DFT results

At the DFT-PBE level, ZB GaAs (remark: doubtful: the gap is so narrow that the bands may be crossed or inverted) shows a calculated energy gap of 0.1 eV. As measured, GaAs (F-43m) has a band gap of 1.43 eV (sphalerite, at Γ).

According to DFT-PBEsol, Si4CSn3 [Pm] (+2.4% uniaxial strain along [100]) has a V/N of 22 Å^3/atom.

At the GFN1-xTB (tight binding) level, α-Sn [Fd-3m] (+1.6% uniaxial strain along [001], other dimensions held) (remark: without LO-TO splitting) shows a highest-frequency Γ mode without LO–TO splitting of 212 cm^-1. Measurements on Sn (alpha (diamond cubic), Fd-3m) find a highest zone-centre phonon of 196.7 cm⁻¹ (film, 300 K, Raman mapping).

At the PET-OMAD-S+D3(BJ) (machine-learned potential) level, MgGeNP [#156] (uniaxially strained by +2% along [11-20], zero transverse strain) shows a strain-induced change in total energy of 3.293 meV per atom and a σ_uniaxial (tensile > 0) of 3.218 GPa.

At the PET-OMat-S (machine-learned potential) level, ZnPt2In3 [R3m] shows a V/N of 22 Å^3/atom.

According to PET-OMat-S (machine-learned potential), TiTaSi2 [#25] has an enthalpy of formation of -0.4 eV per atom.

At the DFT-PBEsol level, ZnIn2Se4 [#39] ((001)-plane biaxial strain: -2.4%) shows a strain-induced change in total energy of 5.481 meV per atom and a mean in-plane stress (negative in compression) of -1.404 GPa.

According to DFT (LDA), Ag3CuCl2Br2 [R-3m] has a V/N of 19 Å^3/atom.

According to DFT-PBE, wurtzite InSb has a unit-cell edge length a of 4.680 Å, a unit-cell edge length c of 7.700 Å, a theoretical density of 5.379 g/cm³ and an average nearest-neighbour interatomic distance of 2.871 Å. Measurements on InSb (P63mc) find a = 4.571, c = 7.522 Å (nanostructure, X-ray diffraction). Measurements on InSb (zincblende, F-43m) find a density of 5.7751 g/cm³ (300 K).

At the PW91 level, Ag3Cu2In [#187] shows a lowest zone-center optical phonon frequency (negative if imaginary) of 43.96 cm^-1.

According to DFT-PBEsol, TlSbPBr [#160] has a unit-cell edge length a of 3.972 Å, a unit-cell edge length c of 24.11 Å, a theoretical density of 6.609 g/cm³, an average nearest-neighbour interatomic distance of 2.876 Å, a distance from thallium to the closest atom in its first coordination shell of 3.091 Å and a maximum first-shell bond length around thallium of 3.177 Å.

At the DFT-PBE level, Na3NbSe4 [#217] shows an enthalpy of formation of -1.0 eV per atom.

According to rVV10, Pb2Mn2Te5 [P-3m1] has a calculated energy gap of 0.0 eV.

According to SevenNet-l3i5 (machine-learned potential), GaB3As2Sb2 [#156] (-1.6% axial strain in the [0001] direction) has a strain-induced change in total energy of 2.506 meV per atom and a σ_uniaxial (tensile > 0) of -2.793 GPa.

At the PET-OMat-S (machine-learned potential) level, α-Si3N4 [P31c] (-0.5% biaxial strain in the (0001) plane) shows a V/N of 11 Å^3/atom. Experimentally, unstrained Si3N4 (P31c) has a volume of 10.49 Å³/atom (diffraction).

According to DFT-PBEsol, Zn2BVO6 [#146] has a mh* (harmonic average over directions) of 2.146 m₀.

According to GLLB-SC, a two-dimensional structure of Al2NCl (+0.75% equibiaxial in-plane strain) has a calculated energy gap of 4.4 eV.

According to DFT-PBE, GaIn3O6 [#8] ((001)-plane biaxial strain: +0.8%) has a V/N of 13 Å^3/atom.

According to DFT-PBE, PtPdTe2Se2 [#6] (+2.4% axial strain in the [010] direction) has an electronic density of states near the Fermi level (within about 0.2 eV) of 0.413 states/eV per atom.

At the MACE-MPA-0 (machine-learned potential) level, antifluorite Li2Te (remark: without LO-TO splitting) shows a highest-frequency Γ mode without LO–TO splitting of 294 cm^-1.

At the DFT (LDA) level, perovskite CdVO3 [Pnma] shows an electronic density of states near the Fermi level (within about 0.4 eV) of 0.469 states/eV per atom and a highest spin moment of any atom of 0.000 Bohr magnetons.

At the DFT-HSE06 level, zinc-blende InAs [F-43m] (-3% biaxial strain in the (001) plane, other dimensions held) shows a calculated direct band gap of 0.751 eV. Experiment gives unstrained InAs (F-43m) a band gap of 0.36 eV.

At the DFT-PBEsol level, YTaO4 [P-4m2] (remark: without LO-TO splitting) shows a highest-frequency Γ mode without LO–TO splitting of 664 cm^-1. As measured, YTaO4 (C2/c) has a highest zone-centre phonon of 825 cm⁻¹ (powder, Raman at room temperature).

According to MACE-MPA-0 (machine-learned potential), a two-dimensional structure of SnGeS2Se2 (uniaxial Δa/a0 = +2%, with a the shortest lattice vector) has a strain-induced change in total energy of 2.489 meV per atom and a σ2D (uniaxial, tensile positive) of 1.001 N/m.

According to DFT-PBE, Cd2ZnS2Se [#156] has a V/N of 25 Å^3/atom.

At the BLYP level, PtSi [#59] shows an electronic density of states near the Fermi level (within about 0.2 eV) of 0.139 states/eV per atom.

At the DFT (LDA) level, Mg3S2Se [#164] ((11-20)-plane biaxial strain: +2%) shows a relative change in the (11-20) interplanar spacing of -1.067 %.

According to PET-MAD-S 1.6 (machine-learned potential), a sheet of ZrS2 has an in-plane ⟨Y2D⟩ of 73.63 N/m.

At the DFT-PBE level, NbBGe2 [R3m] (at 15 GPa) shows an electronic density of states near the Fermi level (within about 0.2 eV) of 0.316 states/eV per atom and a ⟨vF⟩ of 6.679 10⁵ m/s.

According to DFT-PBE, Ni2InAs [#31] has an electronic density of states near the Fermi level (within about 0.2 eV) of 0.321 states/eV per atom.

At the DFT-PBE level, CuGaTi2Se6 [#123] shows an enthalpy of formation of -0.2 eV per atom.

According to MACE-MPA-0+D3(BJ) (machine-learned potential), InGaSSe [R3m] (-1.5% uniaxial strain along [11-20]) has a strain-induced change in total energy of 1.362 meV per atom and a σ_uniaxial (tensile > 0) of -1.117 GPa.